With PBEsol, we obtain for the Ag-Cu-Al compound Ag₂CuAl in P4/mmm, #123 (16 GPa) a mean density of states in a window of roughly ±0.2 eV centred on EF of 0.272 states/eV per atom and an average vF of 11.21 10⁵ m/s.

Calculations on ZrGeO₄ (zirconium orthogermanate) in P4/nbm, #125 with MACE-MPA-0+D3(BJ) (machine-learned potential) yield an arithmetic mean of the Voigt and Reuss shear moduli of 74.04 GPa, a polycrystalline Young's modulus (Hill) of 200.3 GPa, a polycrystalline Poisson's ratio ν (Hill average) of 0.353, an aggregate compressional wave velocity VP of 7.387 km s⁻¹, a S-wave velocity of the polycrystalline material of 3.523 km s⁻¹ and a Debye characteristic temperature from elastic data of 537.5 K.

When unstrained BN (P63/mmc) is measured, the volume is 9.04 Å³/atom (diffraction). Calculations on hexagonal boron nitride (-1.5% uniaxial strain parallel to [0001]) with LDA yield a V/N of 8.4 Å³ per atom.

In experiments on Fe3Pt (Pm-3m), the ordered moment is 2.7 μB (ordered fcc, for Fe). Calculations on L12-ordered Fe₃Pt with PBE yield a mean density of states in a window of roughly ±0.2 eV centred on EF of 1.076 states/eV per atom, an average vF of 2.929 10⁵ m/s, a DOS spin polarization near EF of -63.69 % and a largest single-site spin moment (m_max) of 2.693 μ_B.

Calculations on hexagonal argentous oxide in P3̄m1, #164 with revPBE+D3(BJ) yield a density of states at the Fermi level of 0.687 states/eV per atom, an average vF of 3.606 10⁵ m/s, an arithmetic mean of the Voigt and Reuss shear moduli of 29.25 GPa, a polycrystalline Young's modulus (Hill) of 80.90 GPa, an elastic constant C11 of 141.2 GPa and an elastic constant C12 of 74.85 GPa.

With r2SCAN, we obtain for Hf₃SnC₂ (hafnium tin carbide) in P3̄m1, #164 a mean density of states in a window of roughly ±0.4 eV centred on EF of 0.651 states/eV per atom.

With MACE-MPA-0 (machine-learned potential), we obtain for GeTiO₄ in Cmmm, #65 a V/N of 10.2 Å³ per atom.

With PBE, we obtain for SbAuNiSn in P3m1 a resistivity–mean free path product in the basal plane of 9.947 10⁻¹⁶ Ω m² and a c-axis resistivity scaling figure of merit (ρ0λ) of 16.94 10⁻¹⁶ Ω m².

With PBE, we obtain for PtSi₅C₅Sn in P3m1, #156 (+2.4% uniaxial strain parallel to [11̄00]) a mean density of states in a window of roughly ±0.4 eV centred on EF of 0.125 states/eV per atom.

Calculations on tetragonal WSi2 in I4/mmm (-1% biaxial strain in the (001) plane) with revTPSS yield a mean density of states in a window of roughly ±0.2 eV centred on EF of 0.088 states/eV per atom.

Calculations on stishovite (SiO2) in P42/mnm with r2SCAN (remark: doubtful: it includes the strain energy of another functional's geometry) yield an energy difference ΔE with respect to the C2/c phase of 123.1 meV/atom.

With r2SCAN, we obtain for vacancy-ordered double perovskite cesium hexachlorostannate(IV) in Fm3̄m, #225 (remark: doubtful) an orientationally averaged effective hole mass (harmonic average) of 1.881 m_e.